[HISS] tetragonal Ni2PdCo3 (No. 123): calculated band-gap energy = 0.00 eV
[sX-LDA] monoclinic Be3Se2S (No. 12): calculated band-gap energy = 3.69 eV
[HISS+SOC] monoclinic GaInCu2Se2Te2 (No. 5): calculated band-gap energy = 1.19 eV
[DFT (PBEsol)] cubic CoMnTiGe (No. 216) (remark: doubtful: the gap is so narrow that the bands may be crossed or inverted): calculated band-gap energy = 0.08 eV
[N12-SX] trigonal In2S (No. 157): calculated band-gap energy = 0.00 eV
[HISS] tetragonal Cu5Rh (No. 123): calculated band-gap energy = 0.00 eV
[DFT (PBEsol)] Rb4Mg4BiAs3 (I4mm): calculated band-gap energy = 0.80 eV
[OFR2] hexagonal Rh3V (No. 194): calculated band-gap energy = 0.00 eV
[HISS] monoclinic ZnLiNaSe2 (No. 12): calculated band-gap energy = 3.20 eV
[HSE06 hybrid DFT] orthorhombic ZnCo2Hf2 (No. 71), (100)-oriented surface, 8.0 Å slab: calculated band-gap energy = 0.00 eV
[HSE06 hybrid DFT] orthorhombic SnRh3 (No. 69): calculated band-gap energy = 0.00 eV
[HSE06 hybrid DFT] rhombohedral Zn6CuPtBa2 (No. 166), (10-10)-oriented surface, 7.6 Å slab: calculated band-gap energy = 0.00 eV
[HISS] PdAu4Ag3, (100) film, about 10 Å thick ({110} on the underlying tetragonal axes): calculated band-gap energy = 0.00 eV
[HSE06 hybrid DFT] Cu4Au5, (001)-oriented slab, thickness: approx. 7 Å: calculated band-gap energy = 0.00 eV
[DFT (PBEsol)] trigonal CrMoW (No. 156), (11-20)-oriented surface, 4.3 Å slab: calculated band-gap energy = 0.00 eV
[HISS+SOC] ZrNiCuSi2 (I-4m2), (100) surface, 7.4 Å film: calculated band-gap energy = 0.00 eV
[DFT (PBEsol)] hexagonal SnCr6NbGe5 (No. 187): calculated band-gap energy = 0.00 eV
[HSE12] monoclinic Pd4PtRh (No. 12): calculated band-gap energy = 0.00 eV
[HSE06+D3] monoclinic SnTiS3Se (No. 6), two-dimensional crystal, layer count 2: calculated band-gap energy = 1.09 eV
[DFT-LDA] tetragonal Zr4N3 (No. 139), (100)-oriented surface, 9.1 Å slab: calculated band-gap energy = 0.00 eV
[HISS] tetragonal MnZrGe2 (No. 129), (101)-oriented surface, 10.4 Å slab: calculated band-gap energy = 0.00 eV
[SG4] monoclinic SnCdO3 (No. 11), (010)-oriented surface, 9.8 Å slab: calculated band-gap energy = 0.90 eV; vs measured: bulk SnCdO3 (Pnma): band gap = 3.0 eV (powder)
[DFT (PBEsol)] hexagonal Cu2NiCo3 (No. 187), (11-20)-oriented surface, 4.9 Å slab: calculated band-gap energy = 0.00 eV
[HISS] monoclinic USeO5 (No. 11), two-dimensional crystal, layer count 2: calculated band-gap energy = 5.29 eV
[PBEsol+D3(BJ)] orthorhombic ZnMgTe2 (No. 33), (010)-oriented surface, 4.4 Å slab: calculated band-gap energy = 3.16 eV
[r2SCAN meta-GGA] InSrP, (100)-oriented slab, thickness t ≈ 7 Å (ordered-cell indices), Ba substitution at the outermost Sr sites: calculated band-gap energy = 0.00 eV
[DFT (PBEsol)] trigonal AlHgSCl (No. 156) (remark: doubtful: it relaxed to a cell whose proportions differ from the given one's by over 8%): calculated band-gap energy = 1.39 eV
[HSE06 hybrid DFT] GaInPd2Ca, (100)-oriented slab, thickness t ≈ 9 Å (ordered-cell indices), Si substitution at the outermost Ga sites: calculated band-gap energy = 0.00 eV
[LAK] Sc2Ru6B (Fm-3m): calculated band-gap energy = 0.00 eV
[HSE06+D3] monoclinic SiSTe (No. 14), two-dimensional crystal, thickness 1 layer: calculated band-gap energy = 3.04 eV
[B3PW91] monoclinic SnSr2S3 (No. 15): calculated band-gap energy = 2.95 eV
[GAM] Zn4Ag3Pt, (110)-oriented slab, thickness: approx. 8 Å: calculated band-gap energy = 0.00 eV